First-principles data

| Formula | Symmetry | System | Functional | Remark | Result | measured |
|---|---|---|---|---|---|---|
| IrAgS$_{4}$ | P2/m, no. 10 | - | r2SCAN | - | shear modulus (Hill average) 45.05 GPa; Young's modulus (Hill average) 109.7 GPa; Poisson's ratio (Hill average) 0.218; longitudinal speed of sound in a polycrystal 4.459 km/s; transverse speed of sound in a polycrystal 2.678 km/s | - |
| AlSn$_{2}$NbO$_{6}$ | Amm2, no. 38 | - | mBJ | - | computed smallest direct gap 1.747 eV | - |
| Ba$_{3}$Ta$_{2}$O$_{3}$S$_{4}$ | P6$_{3}$, no. 173 | - | HSE06 | - | computed band gap 0.00 eV | - |
| MgGa$_{6}$Al | P4/mmm, no. 123 | - | PBEsol | without LO-TO splitting | highest zone-center phonon frequency 238 cm⁻¹ | - |
| Mn$_{3}$FePt$_{2}$ | P4/mmm, no. 123 | - | MACE-MPA-0 (machine-learned potential) | - | bulk modulus 170 GPa | - |
| FeCo$_{10}$Ni | Pmm2, no. 25 | at 20 GPa | HSEsol | - | computed band gap 0.00 eV | - |
| BaTa$_{2}$Se$_{2}$S$_{4}$ | Cm, no. 8 | at 2 GPa | rSCAN | - | mean electron effective mass 1.14 electron masses | - |
| FeCo$_{2}$PtN | P4/mmm, no. 123 | -1% biaxial strain in the (001) plane | TPSS | - | net magnetic moment 1.25 μB per atom | - |
| KSbI$_{4}$ | C2/m, no. 12 | +1.5% biaxial strain in the (100) plane | optB88-vdW | - | computed smallest direct gap 1.565 eV | - |
| ordered HfIrCoIn$_{0.5}$Ga$_{0.5}$ | P$\bar{4}$m2, no. 115 | P-4m2 order with 33% unlike pairs | PBEsol+DMFT | - | largest lasting moment of a d shell in the paramagnet 0.545 μB; largest instantaneous moment of a d shell 1.474 μB; mass enhancement of the quasiparticles 1.740 | - |
| SrZn$_{2}$InGe | I4mm, no. 107 | - | r²SCAN+rVV10 | - | computed band gap 0.00 eV | - |
| HfZr2SiC4 | P3m1 | at 5 GPa | DD-RSH-CAM | - | computed smallest direct gap 1.526 eV | - |
| Ti$_{2}$RhNi$_{8}$ | C2/m, no. 12 | on the lattice of V2RhNi8 | r2SCAN | - | mean distance to the nearest neighbour 2.432 Å; mean distance from the Ti site to its 12 nearest neighbours 2.523 Å | - |
| Cu6Fe2ZrS8 | P-4m2 | - | MACE-MPA-0 (machine-learned potential) | not the ground state | elastic constant C44 29.88 GPa; Poisson's ratio (Hill average) 0.345; longitudinal speed of sound in a polycrystal 4.599 km/s; transverse speed of sound in a polycrystal 2.236 km/s; elastic Debye temperature 284.1 K | - |
| ordered Nb$_{2}$In$_{0.5}$Al$_{0.5}$C | P$\bar{6}$m2, no. 187 | on the lattice of V4InAlC2 | SOGGA | - | density of states within about 0.2 eV of the Fermi level 0.348 states/eV per atom | - |
| BaPtSi$_{3}$ | I4mm, no. 107 | -1.5% biaxial strain in the (001) plane | PBEsol | - | computed band gap 0.00 eV | unstrained BaPtSi3 (I4mm): band gap 0 eV (a metal, no gap) |